Calculated properties

With SevenNet-l3i5 (machine-learned potential), we obtain for Mg4Au3Ga (P4/mmm, No. 123) a bulk modulus of 70 GPa. With TM, we obtain for NaIn2GaI4 (P2/m, No. 10) a formation energy of -0.7 eV/atom. Calculations on CaCu2Sn (R-3m, No. 166) (on the lattice of CaPd2Sn) with LDA (VWN)+SOC yield a density of states within about 0.2 eV of the Fermi level of 0.244 states/eV per atom. With WC, we obtain for SnSi3 (Pmmn, No. 59) (-4.5% uniaxial strain along [010]) (remark: doubtful: the gap is so narrow that the bands may be crossed or inverted) a calculated smallest direct gap of 0.105 eV. With hybrid DFT (HSE06), we obtain for Sr2Sn2AsP (Pm, No. 6) a calculated band gap of 0.0 eV. Calculations on Y2HfIn3 (P4/mmm, No. 123) (on the lattice of Sc2HfIn3) with DFT (PBEsol) yield a resistivity from phonons at 300 K (in the basal plane) of 18.10 μΩ cm, a resistivity from phonons at 300 K (along c) of 62.93 μΩ cm, an electron-phonon coupling constant λ of 0.351 and an electrons' mean free path at 300 K of 6.789 nm. With DFT (r2SCAN), we obtain for AlNbO4 (aluminum niobate) (P21/c, No. 14) a density of 4.911 g/cm³, a mean distance to the nearest neighbour of 1.918 Å, a lattice constant a of 5.417 Å, a lattice constant b of 4.606 Å, a lattice constant c of 5.481 Å and a β of the conventional cell of 114.6 °. With DFT (PBEsol), we obtain for InAlN2 (P3m1, No. 156) (+1% biaxial strain in the (11-20) plane) an energy relative to the unstrained cell of 2.486 meV/atom and a mean in-plane stress, positive in tension of 3.135 GPa. With r²SCAN+D4, we obtain for pyrite-type SiO2 (Pa-3) (remark: without LO-TO splitting) a highest zone-center phonon of 838 cm-1. Measurements on SiO2 (P42/mnm) find a highest zone-centre phonon of 966.2 cm⁻¹ (Raman). With DFT (PBEsol), we obtain for Mg2ScNbO6 (R3, No. 146) a hole mass (harmonic mean over directions) of 2.008 m_e, a shear modulus (Hill average) of 83.58 GPa, a Young's modulus (Hill average) of 214.2 GPa, an elastic constant C11 of 292.2 GPa and an elastic constant C12 of 125.0 GPa. Calculations on VMoPt4 (Pmmm, No. 47) with HISS yield a density of states within about 0.2 eV of the Fermi level of 0.407 states/eV per atom. With r²SCAN+D3(BJ)-ATM, we obtain for CdHgS2 (R3m, No. 160) a volume of 25 Å³/atom. With hybrid DFT (HSE06), we obtain for Ag2AsOF5 (Imm2, No. 44) an electron effective mass of 0.55 m_e. Calculations on CuAlCOCl4 (P-1) with optB88-vdW (remark: doubtful: it includes the strain energy of another functional's geometry) yield a formation energy of -1.3 eV/atom. Calculations on BiSbV2O8 (P2, No. 3) with DFT (r2SCAN) yield a highest zone-centre vibration of the computed cell of 902.2 cm⁻¹ and an energy of mixing from BiVO4 and SbVO4 in the C2 structure of 5.725 meV/atom. With DFT (r2SCAN), we obtain for Ba2Sb2S5 (P21/c, No. 14) a volume of 29 Å³/atom. With SevenNet-0 (machine-learned potential), we obtain for Ge2BiSbSe5 (Cm, No. 8) a lowest optical phonon at the zone centre (negative if imaginary) of -78.63 cm⁻¹. Calculations on C2HgN2S2 (P21/c, No. 14) with rVV10 yield a volume of 19 Å³/atom. When C2HgN2S2 (C2/m) is measured, the volume is 20.12 Å³/atom (diffraction). Calculations on TaNiSi (F-43m, No. 216) (-2% biaxial strain in the (001) plane) with DFT (PBEsol) yield a density of states within about 0.2 eV of the Fermi level of 0.716 states/eV per atom, a mean Fermi velocity of 3.906 10⁵ m/s, a Drude plasma energy (mean over directions) of 4.779 eV, a Drude plasma energy (in the basal plane) of 4.889 eV, a Drude plasma energy (along c) of 4.551 eV and a resistivity times mean free path, ρλ (mean over directions) of 9.196 10⁻¹⁶ Ω m². Calculations on FrK3Br4 (Cmmm) with DFT (r2SCAN) (remark: without LO-TO splitting) yield a highest zone-center phonon of 132 cm-1. With hybrid DFT (HSE06), we obtain for YCoAl5 (P4/mmm, No. 123) (+2% uniaxial strain along [100]) a volume of 17 Å³/atom. With hybrid DFT (HSE06), we obtain for CaTa2O6 (calcium metatantalate) (C2/m, No. 12) a formation energy of -3.1 eV/atom. Calculations on Ba2SrCa (Cmm2) with DFT (PBEsol) yield a longitudinal speed of sound in a polycrystal of 2.409 km/s, a transverse speed of sound in a polycrystal of 1.312 km/s and an elastic Debye temperature of 117.0 K. Calculations on Ca2ScN3 (Immm) with MS1 yield a volume of 14 Å³/atom. With PBEsol on HSE06 bands + SOC, we obtain for Ga3AlN3P (R3m, No. 160) an electron mobility at 300 K (mean over directions) of 1132 cm²/(V s), an electron mobility at 300 K (in the basal plane) of 1078 cm²/(V s), an electron mobility at 300 K (along c) of 1241 cm²/(V s), an electron mobility at 300 K (in the strained plane, on average) of 1078 cm²/(V s), an electron mobility at 300 K (normal to the strained plane) of 1241 cm²/(V s) and a hole mobility at 300 K (mean over directions) of 74.79 cm²/(V s). With PET-MAD-S 1.6 (machine-learned potential), we obtain for Zn3SeTe2 (Pmm2, No. 25) a volume of 27 Å³/atom. Calculations on VZn3Ga3 (R-3m, No. 166) with HSEsol yield a calculated band gap of 0.0 eV. Calculations on scheelite-type lutetium orthovanadate (I41/a, No. 88) (+1% biaxial strain in the (110) plane) with DFT (PBEsol) yield a lowest optical phonon at the zone centre (negative if imaginary) of 106.8 cm⁻¹, a mean electronic relative permittivity of 5.298 and a long-wavelength refractive index (mean over directions) of 2.302. With DFT (r2SCAN), we obtain for Ir (iridium) (Cmcm, No. 63) a lattice constant a of 2.731 Å, a lattice constant b of 4.723 Å, a lattice constant c of 4.423 Å, a density of 22.38 g/cm³, a mean distance to the nearest neighbour of 2.714 Å and a mean distance from Ir to its 12 nearest neighbours of 2.722 Å. As measured, Ir (Fm-3m) has a density of 22.5 g/cm³ (given as specific gravity). With DFT (PBEsol), we obtain for BNbO4 (F-43m, No. 216) (-1% biaxial strain in the (001) plane) an energy relative to the unstrained cell of 1.336 meV/atom and a mean in-plane stress, positive in tension of -1.172 GPa. Calculations on Si4CGe3 (P-4m2, No. 115) with GFN1-xTB (tight binding) (remark: without LO-TO splitting) yield a highest zone-center phonon of 440 cm-1. Calculations on Ti6Al2C (P-62m, No. 189) (on the lattice of Ti6Ga2C) with DFT (r2SCAN) yield a density of states within about 0.2 eV of the Fermi level of 0.592 states/eV per atom.